{"formula": "HgPd2Sc3", "sg": "P4/mmm", "xc": "DFT (r2SCAN)", "volume [Å³ per atom]": 19}
{"formula": "mercury(II) telluride", "sg": "P6422", "xc": "DFT-PBEsol", "volume [Å³ per atom]": 31, "experiment": "HgTe (F-43m): volume = 34.01 Å³/atom (diffraction)"}
{"formula": "C4H21NO6", "sg": "P21/m", "case": "1 GPa", "xc": "CHGNet 0.3.0+D3(BJ) (machine-learned potential)", "volume [Å³ per atom]": 7, "experiment": "C4H21NO6 (P21/m) at ambient pressure: volume = 8.44 Å³/atom (190 K, diffraction)"}
{"formula": "Sn5Se7", "sg": "C2/m", "xc": "PET-OMat-S (machine-learned potential)", "volume [Å³ per atom]": 28}